1. TaNb₃As₂Bi₂ in Cm, (010)-plane biaxial strain: -4.5%: PBE0 calculated bandgap energy 0.0 eV
2. Nb₃WNi₄Si₄ in Pm: DFT (PBEsol) ρ 8.602 g/cc, ⟨d_NN⟩ 2.383 angstrom, lattice constant a 6.146 angstrom, b lattice parameter 3.631 angstrom, unit-cell parameter c 7.005 angstrom, cell angle beta (conventional cell) 90.59 degrees
3. ZrSSe in P3m1: PBE+D3(BJ) calculated minimum direct energy gap 1.208 eV
4. NbSiC2 in R3m: DFT (PBEsol) D(E) averaged from about 0.2 eV below to about 0.2 eV above E_F 0.458 states/eV per atom, ⟨v_F⟩ 3.427 10⁵ m/s, Drude plasma energy ħω_p averaged over directions 3.831 eV, bare in-plane plasma frequency ω_p,ab 3.829 eV, bare c-axis plasma frequency ω_p,c 3.835 eV, bulk resistivity × MFP, directional mean 13.74 10⁻¹⁶ Ω m²
5. chalcopyrite MgGeAs₂, in the MgSiAs₂ lattice: r²SCAN+D3(BJ) hole effective mass m_h* harmonically averaged over directions 0.214 m_e, shear modulus (VRH average) 27.68 GPa, Young's modulus (Voigt–Reuss–Hill average) 74.21 GPa, elastic modulus C11 115.0 GPa, elastic modulus C12 61.40 GPa
6. 1T-PdSe₂: rev-vdW-DF2 average volume per atom 20 A^3/atom; vs measured: PdSe2 (Pbca): volume 21.20 Å³/atom (diffraction)
7. Na₂MgSe₂ in Ibam, +2.4% strain applied along the [001] axis: DFT (LDA) hole effective mass m_h* harmonically averaged over directions 0.529 m_e, E_strain 1.454 meV per atom, applied uniaxial stress (σ > 0 for tension) 0.792 GPa
8. PbSbO₃ in Pm3̄m: DFT (LDA) ΔH_f -1.3 eV/atom
9. AcH₂ in Fm3̄m, -0.75% strain applied along the [111] axis: DFT (r2SCAN) lowest optical phonon frequency at Γ (imaginary shown as negative) 785.9 1/cm
10. ordered In₀.₅Al₀.₅As in P3m1, uniaxially strained by +3.6% along [0001], zero transverse strain: HSE06@PBE calculated minimum direct energy gap 0.758 eV
11. InAl₃P₂As₂ in Pmm2, +1.6% strain applied along the [100] axis: PBEsol+D3 conduction-band effective mass 0.32 m_e
12. MoTe2 in P21/m, +3% biaxial strain in the (001) plane: PBE+D3(BJ) D(E) averaged from about 0.4 eV below to about 0.4 eV above E_F 0.401 states/eV per atom, E_strain 20.47 meV per atom, mean in-plane normal stress in the tension-positive convention 4.453 GPa
13. Sc₃Zr₂Co in P6₃/mmc: DFT (PBE) largest local spin magnetic moment μ_spin 0.000 μ_B
14. MnB₂ in P6/mmm, (112̄0)-plane biaxial strain: -2.4%: MACE-MPA-0 (machine-learned potential) (remark: not the ground state; without LO-TO splitting) highest-frequency Γ mode without LO–TO splitting 926 1/cm
15. SnGe in R-3m, +3% biaxial strain in the (0001) plane: DFT (r2SCAN) average volume per atom 30 A^3/atom
16. Cs2PbSe3 in C2/m, at 3 GPa: HSE06@PBE calculated bandgap energy 0.8 eV